First-principles data

RPBE predicts that B2 NiTi in Pm-3m has a DOS near EF (about ±0.2 eV) of 1.494 states/eV per atom, an average electron speed at the Fermi level of 3.185 10⁵ m/s and a total-energy difference E − E_P21/m of 39.46 meV/atom.
DFT (PBE) predicts that Ba2InReO6 in Fm-3m has a lattice parameter a of 8.318 angstrom, a density of 7.751 g cm⁻³ and a mean distance to the closest neighbouring atom of 2.197 angstrom. As measured, it has a = 8.258 Å.